Calculated properties

AuPdZr4 [P4/mmm]; LDA; average DOS within approximately ±0.2 eV of the Fermi level 0.523 states/eV per atom
FePt [P4/mmm], on the lattice of TaPt; r2SCAN; average DOS within approximately ±0.2 eV of the Fermi level 0.695 states/eV per atom; mean Fermi velocity ⟨vF⟩ 5.235 10⁵ m/s; spin polarisation of the electronic states near the Fermi level -54.73 %; highest spin magnetic moment among all atomic sites 3.362 Bohr magnetons; vs experiment: FePt (P4/mmm): ordered moment 2.8 μB (for Fe, by neutron diffraction, on a bulk sample)